According to DFT (r2SCAN), monoclinic Sr4Ir2In3 [C2/m] has a volume of 30 Å³ per atom.

In experiments on Ba5In2Al2IrO13Cl (P63/mmc), the volume is 15.55 Å³/atom (diffraction). According to DFT (r2SCAN), Ba5In2Al2IrO13Cl [P63/mmc] has a volume of 16 Å³ per atom.

At the r2SCAN+rVV10 level, orthorhombic SrTeSe2 [Pmn21] shows a volume of 31 Å³ per atom.

According to r2SCAN+rVV10, orthorhombic BaLaAuTe3 [Pnma] has a volume of 33 Å³ per atom.

According to DFT (r2SCAN), tetragonal Sr2Ir4GeAs3 [P-4m2] has a volume of 19 Å³ per atom.

According to DFT (r2SCAN), monoclinic TiNb [P21/m] has a volume of 18 Å³ per atom.

At the DFT (r2SCAN) level, monoclinic Sr2CdWO6 shows a volume of 14 Å³ per atom.

According to DFT (r2SCAN), RbLaNb2O7 [Imma] has a volume of 15 Å³ per atom.

At the DFT (r2SCAN) level, orthorhombic V3Rh2Ir [Cmmm] shows a volume of 14 Å³ per atom.

At the DFT (r2SCAN) level, YHf2ZrN4 [Imma] shows a volume of 12 Å³ per atom.

According to DFT (r2SCAN), tetragonal TbCu2Ge2 [I4/mmm] has a volume of 17 Å³ per atom.

At the r2SCAN+rVV10 level, orthorhombic Ba2LaAlSe5 [Cmc21] shows a volume of 30 Å³ per atom.